Task: estimate the r²SCAN result for Li2ScIO6 (space group R3).
Answer: distance to the next valence band 0.00 eV

Q: What does r²SCAN give for CaTiO3 (space group R-3)?
A: The mean Bader basin volume (Ca) is 11.6 Å³, the mean Bader basin volume (Ti) is 7.1 Å³ and the mean Bader basin volume (O) is 13.9 Å³.

Q: What does r²SCAN give for AcAmN2 (space group R-3m)?
A: The magnetic moment is 1.50 μB/atom.

Task: estimate the r²SCAN result for NiRu2Pt (space group Pmm2).
Answer: formation energy 0.02 eV/atom

Q: What does r²SCAN give for AmAgZnP2 (space group P3m1)?
A: The states at the Fermi level is 0.48 per eV per atom.

Task: estimate the r²SCAN result for Ba2Au7As (space group P-4m2).
Answer: formation energy -0.51 eV/atom

Task: estimate the r²SCAN result for Zr4TaN4 (space group I4/m) (remark: metallic, and in good metals electrons carry most of the heat).
Answer: electronic thermal conductivity by Wiedemann Franz at 300 K 18 W/(m K), bulk over shear modulus 1.71, longitudinal sound speed 7.12 km/s, transverse sound speed 4.08 km/s, mean sound speed 4.53 km/s, Debye temperature 575 K and minimum lattice thermal conductivity 1.5 W/(m K)

When ZnO (Fm-3m) is measured, the density is 6.91 g/cm³ (rock salt) and the bulk modulus is 202.5 GPa (powder, 300 K, high-pressure X-ray diffraction). When ZnO (P63mc) is measured, the Young's modulus is 123 GPa (298 K, isotropic average from single-crystal elastic constants) and the Poisson's ratio is 0.35. When ZnO (wurtzite, P63mc) is measured, the shear modulus is 43 GPa (Voigt average from measured single-crystal stiffnesses).
Q: What does r²SCAN give for B1 ZnO?
A: The shear modulus is 74.6 GPa, the Young's modulus is 198 GPa, the Poisson ratio is 0.33, the density is 6.96 g/cm³, the hydrostatic bulk modulus is 193 GPa and the universal anisotropy index is 0.47.

Q: What does r²SCAN give for Y2W2O9 (space group P-1)?
A: The mean Bader charge (Y) is 2.32 e, the mean Bader charge (W) is 3.07 e and the mean Bader charge (O) is -1.20 e.

Q: What does r2SCAN+rVV10 give for Pt2Bi3Te (space group P-3m1)?
A: The electrons per atom (filled shells, Pt 5d) is 9.0, the band centre from the Fermi level (filled shells, Pt 5d) is -3.65 eV, the electrons per atom (filled shells, Bi 6s) is 1.9, the band centre from the Fermi level (filled shells, Bi 6s) is -10.96 eV, the electrons per atom (filled shells, Bi 6p) is 3.1 and the band centre from the Fermi level (filled shells, Bi 6p) is -3.01 eV.

Q: What does r2SCAN+rVV10 give for C9H13AgBr2N4S (space group P-1)?
A: The electrons per atom (filled shells, H 1s) is 0.6, the band centre from the valence band top (filled shells, H 1s) is -6.88 eV, the electrons per atom (filled shells, S 3p) is 4.5, the band centre from the valence band top (filled shells, S 3p) is -2.19 eV, the electrons per atom (filled shells, Br 4p) is 5.7 and the band centre from the valence band top (filled shells, Br 4p) is -1.61 eV.

Q: What does r²SCAN give for YPdCu4 (space group F-43m)?
A: The absorption of a small sphere in water (400 to 700 nm) is 19 μm²/μm³ and the absorption of a small sphere in water (700 to 1350 nm) is 6.4 μm²/μm³.

Task: estimate the r²SCAN result for Ca8Mg2Ni (space group C2/m).
Answer: volume 34.0 Å³/atom

Task: estimate the r²SCAN result for MgNi2Si (space group P63/mmc).
Answer: plasma frequency 5.97 eV, rms Fermi velocity 5.69 ×10⁵ m/s, resistivity times mean free path 8.37 ×10⁻¹⁶ Ω m², lowest plasma frequency 5.07 eV, highest plasma frequency 6.37 eV and resistivity times mean free path along best axis 7.59 ×10⁻¹⁶ Ω m²

Task: estimate the r²SCAN result for YAu2Zn (space group Fm-3m).
Answer: permittivity at 633 nm (ε1) -13 and permittivity at 633 nm (ε2) 7.7

Q: What does r2SCAN+U give for LiCrV(P2O7)2 (space group P1)?
A: The hole mass (along a) is 3.1 m_e.